{"compound": "SiO₂ (silicon dioxide)", "space_group": "Fd-3m, No. 227", "method": "rigid-ion Morse (force field)", "average volume per atom [Å³/atom]": 17.0, "observed": "volume = 15.04 Å³/atom (diffraction)"}
{"compound": "Pd (palladium)", "method": "r²SCAN+rVV10", "average volume per atom [Å³/atom]": 14.8, "observed": "volume = 14.71 Å³/atom (diffraction)"}
{"compound": "CoPd", "space_group": "P-3m1", "system": "3 + 3 superlattice", "method": "DFT-PBE", "average volume per atom [Å³/atom]": 13.3}
{"compound": "Bi2Se3", "system": "sheet, two layers, parallel, Se over Se", "method": "hybrid DFT (HSE06)", "electron affinity χ [eV]": 4.87}
{"compound": "FeCoPdNi", "space_group": "R3m, No. 160", "method": "DFT-PBEsol", "net magnetic moment μ [μB/atom]": 1.34, "observed": "Fe0.25Co0.25Ni0.25Pd0.25 (alloy, Fm-3m): saturation moment per atom = 1.478 μB (magnetization isotherm at 50 K)"}
{"compound": "ZrSSe", "system": "ultrathin sheet, double layer, interlayer rotation 180°, Se at the S top site", "method": "hybrid DFT (HSE06)", "remark": "doubtful", "ionisation energy [eV]": 6.07}
{"compound": "GaInNAs", "space_group": "P3m1, No. 156", "method": "PET-OMat-S (machine-learned potential)", "elastic modulus C44 [GPa]": 26.57, "maximum zone-centre vibrational frequency of the computational cell [cm^-1]": 500.0}
{"compound": "WS₂ (tungsten disulphide)", "system": "ultrathin sheet, 2L, parallel, top-layer S over bottom-layer W", "method": "PBEsol0", "remark": "doubtful", "electron affinity χ [eV]": 3.49}
{"compound": "Nb₆IrAu", "space_group": "P-4m2, No. 115", "system": "(2+2) SL", "method": "DFT-PBE", "average volume per atom [Å³/atom]": 17.6}
{"compound": "Ba2ZrPbO6", "space_group": "P4/mmm", "system": "2 + 2 superlattice", "method": "MACE-MPA-0 (machine-learned potential)", "average volume per atom [Å³/atom]": 16.0}
{"compound": "Mg₂CdAsP", "space_group": "Pmm2, No. 25", "system": "(3+3) SL", "method": "DFT-PBEsol", "average distance between P and its 7 nearest neighbours [Å]": 2.701}
{"compound": "Ag2TaNbO6", "space_group": "R-3", "system": "1 + 1 superlattice", "method": "MACE-MPA-0 (machine-learned potential)", "bulk modulus K [GPa]": 164}
{"compound": "Pt₂STe", "system": "ultrathin sheet, 2L, parallel, top-layer S over bottom-layer Pt", "method": "RPBE", "density of states within about 0.2 eV of the Fermi energy [states/eV per atom]": 0.576}
{"compound": "SnBiSbTe4", "system": "sheet, two layers, turned 180°, Te over a deeper Te", "method": "rev-vdW-DF2", "remark": "doubtful", "binding energy per unit area between the two layers [J/m^2]": 0.324}
{"compound": "WSTe", "system": "sheet, two layers, turned 180°, S over Te", "method": "DFT (r2SCAN)", "remark": "doubtful", "electron affinity χ [eV]": 3.00}
{"compound": "InGaS₂", "system": "ultrathin sheet", "method": "r²SCAN+D3(BJ)", "remark": "doubtful", "electron affinity χ [eV]": 4.13}
{"compound": "CdHgSSe", "space_group": "P2221", "system": "1 + 1 superlattice", "method": "Stillinger-Weber (force field)", "bulk modulus K [GPa]": 58}
{"compound": "Sn2Ge2SeSTe2", "space_group": "Pm", "system": "1 + 1 superlattice", "method": "rev-vdW-DF2", "me* [mₑ]": 0.35}
{"compound": "Al₂LaYO₆", "space_group": "R32, No. 155", "system": "(1+1) SL", "method": "DFT-PBEsol", "remark": "doubtful", "directional harmonic mean hole mass ⟨1/mh*⟩⁻¹ [mₑ]": 0.984}
{"compound": "LaYLuAlO₆", "space_group": "R3, No. 146", "system": "(2+2) SL", "method": "DFT-PBE", "remark": "doubtful: it includes the strain energy of another functional's geometry", "enthalpy of formation [eV/atom]": -3.20}
{"compound": "Co₃Ag", "space_group": "P6₃/mmc, No. 194", "method": "DFT (r2SCAN)", "remark": "doubtful: it includes the strain energy of another functional's geometry", "enthalpy of formation [eV/atom]": 0.28}
{"compound": "tetragonal BaNi₂As₂", "method": "DFT (r2SCAN)", "remark": "doubtful: it includes the strain energy of another functional's geometry", "enthalpy of formation [eV/atom]": -0.73}
{"compound": "WSeTe", "system": "ultrathin sheet, bilayer, 180° twist, Se above a hollow site", "method": "vdW-DF-cx", "remark": "doubtful", "electron affinity χ [eV]": 3.45}
{"compound": "Zn₂SSe", "space_group": "P3m1, No. 156", "method": "DFT (r2SCAN)", "enthalpy of formation [eV/atom]": -0.90}